Simulation summary

When HgZn₄S₂Te₃ (R3m) (-1% biaxial strain in the (0001) plane) is calculated with r²SCAN, the lattice constant a is 4.137 Å, the lattice constant c is 52.05 Å, the density is 5.869 g/cm³, the mean distance to the nearest neighbour is 2.480 Å, the shortest distance from Hg to its first shell of neighbours is 2.753 Å and the longest distance from Hg to its first shell of neighbours is 2.768 Å.
We ran r²SCAN on Ti₃Ni₄Ge₄ (Immm) (at 6 GPa) and found that its lattice constant a is 3.737 Å, its lattice constant b is 6.356 Å, its lattice constant c is 12.28 Å, its density is 7.617 g/cm³, its mean distance to the nearest neighbour is 2.395 Å and its shortest distance from Ni to its first shell of neighbours is 2.278 Å.
We ran r²SCAN on CaPdCuGa₂ (I4̄m2) (at 2.5 GPa) (remark: doubtful) and found that its lattice constant a is 4.233 Å and its lattice constant c is 9.986 Å.
We ran HSE06 on AgCuInGaSe4 (I-4) and found that its lattice constant a is 5.922 Å, its lattice constant c is 11.40 Å, its density is 5.580 g/cm³, its mean distance to the nearest neighbour is 2.481 Å, its shortest distance from In to its first shell of neighbours is 2.610 Å and its longest distance from In to its first shell of neighbours is 2.610 Å.
We ran r²SCAN+D3(BJ) on CuS2C2O6F6 (P-1) (-1% uniaxial strain along [010]) and found that its lattice constant a is 4.726 Å, its lattice constant b is 4.822 Å, its lattice constant c is 10.54 Å, its density is 2.903 g/cm³, its mean distance to the nearest neighbour is 1.427 Å and its shortest distance from S to its first shell of neighbours is 1.433 Å. In experiments on CuS2C2O6F6 (P-1), a = 4.99 Å (synchrotron X-ray powder diffraction, on the paper's own axes).
When AgInSe2 (R-3m) is calculated with r²SCAN, the lattice constant a is 3.965 Å, the lattice constant c is 19.89 Å, the density is 7.001 g/cm³ and the mean distance to the nearest neighbour is 2.806 Å. When it is measured, a = 3.947, c = 19.884 Å (α-NaFeO2 type, 300 K, metastable high-pressure phase at 1 bar). When AgInSe2 (chalcopyrite, I-42d) is measured, the density is 5.81 g/cm³ (X-ray).
When Co2Pt (P-3m1) (+1% biaxial strain in the (0001) plane) is calculated with GGA-PBEsol, the lattice constant a is 2.641 Å, the lattice constant c is 6.182 Å, the density is 13.92 g/cm³, the mean distance to the nearest neighbour is 2.479 Å, the shortest distance from Co to its first shell of neighbours is 2.398 Å and the longest distance from Co to its first shell of neighbours is 2.649 Å.
We ran r²SCAN on ScNi3Ga2 (P63/mmc) (-3% uniaxial strain along [0001]) and found that its lattice constant a is 4.077 Å, its lattice constant c is 10.99 Å, its density is 7.567 g/cm³, its mean distance to the nearest neighbour is 2.472 Å, its shortest distance from Sc to its first shell of neighbours is 2.703 Å and its longest distance from Sc to its first shell of neighbours is 2.943 Å.
We ran HSE06 on OII-HfO₂ and found that its lattice constant a is 5.502 Å, its lattice constant b is 3.296 Å, its lattice constant c is 6.431 Å, its density is 11.99 g/cm³ and its mean distance to the nearest neighbour is 2.123 Å. Experiment gives HfO2 (phase not stated) a density of 10.2 g/cm³.
When Al₄InP₂Sb₃ (Imm2) (+1.5% uniaxial strain along [001]) is calculated with HSE06, the lattice constant a is 4.178 Å, the lattice constant b is 21.01 Å, the lattice constant c is 6.060 Å, the density is 4.057 g/cm³, the mean distance to the nearest neighbour is 2.494 Å and the shortest distance from Al to its first shell of neighbours is 2.378 Å.
We ran HSE06 on geikielite (MgTiO₃) (-3% uniaxial strain along [0001]) and found that its lattice constant a is 5.071 Å, its lattice constant c is 13.45 Å, its density is 3.997 g/cm³, its mean distance to the nearest neighbour is 1.896 Å, its shortest distance from Ti to its first shell of neighbours is 1.862 Å and its longest distance from Ti to its first shell of neighbours is 2.073 Å. In experiments on unstrained MgTiO3 (R-3), the density is 3.89 g/cm³. In experiments on unstrained MgTiO3 (geikielite, R-3), a = 5.054, c = 13.905 Å (powder, 298 K, after cooling from 890 C, X-ray diffraction).
When Fe5Sn (P-3m1) (-4.5% biaxial strain in the (0001) plane) is calculated with GGA-PBEsol, the lattice constant a is 3.901 Å, the lattice constant c is 5.383 Å, the density is 9.313 g/cm³, the mean distance to the nearest neighbour is 2.392 Å, the shortest distance from Fe to its first shell of neighbours is 2.352 Å and the longest distance from Fe to its first shell of neighbours is 2.978 Å.
We ran r²SCAN on TaTi₅O₁₂ (C2/m) and found that its lattice constant a is 8.856 Å, its lattice constant b is 6.585 Å, its lattice constant c is 7.196 Å, its density is 5.271 g/cm³, its mean distance to the nearest neighbour is 1.951 Å and its β of the conventional cell is 113.2 °.
When Ce₂Ir₃PdSi₄ (P4̄m2) (at 10 GPa) is calculated with GGA-PBEsol, the lattice constant a is 4.046 Å, the lattice constant c is 9.772 Å, the density is 11.17 g/cm³, the mean distance to the nearest neighbour is 2.503 Å, the shortest distance from Si to its first shell of neighbours is 2.327 Å and the longest distance from Si to its first shell of neighbours is 2.413 Å.
When Mo₂Ga₂C (P6₃/mmc) (-1.6% uniaxial strain along [0001]) is calculated with r²SCAN, the lattice constant a is 3.068 Å, the lattice constant c is 17.69 Å, the density is 7.909 g/cm³, the mean distance to the nearest neighbour is 2.235 Å, the shortest distance from C to its first shell of neighbours is 2.113 Å and the longest distance from C to its first shell of neighbours is 2.113 Å. Experiment gives unstrained Mo2Ga2C (P63/mmc) a = 3.033, c = 18.081 Å.
When Lu₂NiIrAl₄ (Amm2) (+3% biaxial strain in the (010) plane) is calculated with r²SCAN, the lattice constant a is 7.146 Å, the lattice constant b is 3.964 Å, the lattice constant c is 10.22 Å, the density is 8.131 g/cm³, the mean distance to the nearest neighbour is 2.580 Å and the shortest distance from Ni to its first shell of neighbours is 2.470 Å.
We ran r²SCAN+D3(BJ) on ZrSeTe (C2/m) (+1.6% uniaxial strain along [010]) and found that its lattice constant a is 14.39 Å, its lattice constant b is 3.954 Å, its lattice constant c is 6.708 Å, its density is 5.736 g/cm³, its mean distance to the nearest neighbour is 2.757 Å and its shortest distance from Zr to its first shell of neighbours is 2.682 Å.
When Hf2WS2Se4 (P3m1) (+1.2% uniaxial strain along [1-100]) is calculated with rev-vdW-DF2, the lattice constant a is 3.504 Å, the lattice constant c is 19.74 Å, the density is 7.348 g/cm³, the mean distance to the nearest neighbour is 2.598 Å, the shortest distance from W to its first shell of neighbours is 2.493 Å and the longest distance from W to its first shell of neighbours is 2.511 Å.
When U₂Ir₂Ga (P4/mbm) is calculated with GGA-PBEsol, the lattice constant a is 7.351 Å, the lattice constant c is 3.537 Å, the density is 16.16 g/cm³ and the mean distance to the nearest neighbour is 2.706 Å.
When GeAsSe (Pnna) is calculated with r²SCAN+D3(BJ), the lattice constant a is 5.083 Å, the lattice constant b is 10.18 Å, the lattice constant c is 11.89 Å, the density is 4.889 g/cm³, the mean distance to the nearest neighbour is 2.392 Å and the shortest distance from Ge to its first shell of neighbours is 2.356 Å. In experiments on GeAsSe (Pnna), a = 5.062, b = 10.117, c = 11.687 Å (diffraction, on the paper's own axes) and the density is 5.03 g/cm³ (X-ray density, X-ray diffraction).
We ran HSE06 on SrTe3 (P-421m) and found that its lattice constant a is 7.874 Å, its lattice constant c is 4.277 Å, its density is 5.891 g/cm³, its mean distance to the nearest neighbour is 2.971 Å, its shortest distance from Sr to its first shell of neighbours is 3.531 Å and its longest distance from Sr to its first shell of neighbours is 4.277 Å.
When TaNb₅Mo₆ (Immm) is calculated with r²SCAN, the lattice constant a is 4.553 Å, the lattice constant b is 6.443 Å, the lattice constant c is 13.65 Å, the density is 10.13 g/cm³, the mean distance to the nearest neighbour is 2.784 Å and the shortest distance from Ta to its first shell of neighbours is 2.790 Å.
When Cu₂HgSiSeS₂Te (Cm) (+3% uniaxial strain along [001]) is calculated with HSE06, the lattice constant a is 8.168 Å, the lattice constant b is 7.953 Å, the lattice constant c is 6.957 Å, the density is 5.729 g/cm³, the mean distance to the nearest neighbour is 2.324 Å and the shortest distance from S to its first shell of neighbours is 2.154 Å.
When AgCO₃ (R3̄c) is calculated with r²SCAN, the lattice constant a is 4.964 Å, the lattice constant c is 16.03 Å, the density is 4.891 g/cm³, the mean distance to the nearest neighbour is 1.489 Å, the shortest distance from Ag to its first shell of neighbours is 2.294 Å and the longest distance from Ag to its first shell of neighbours is 2.294 Å.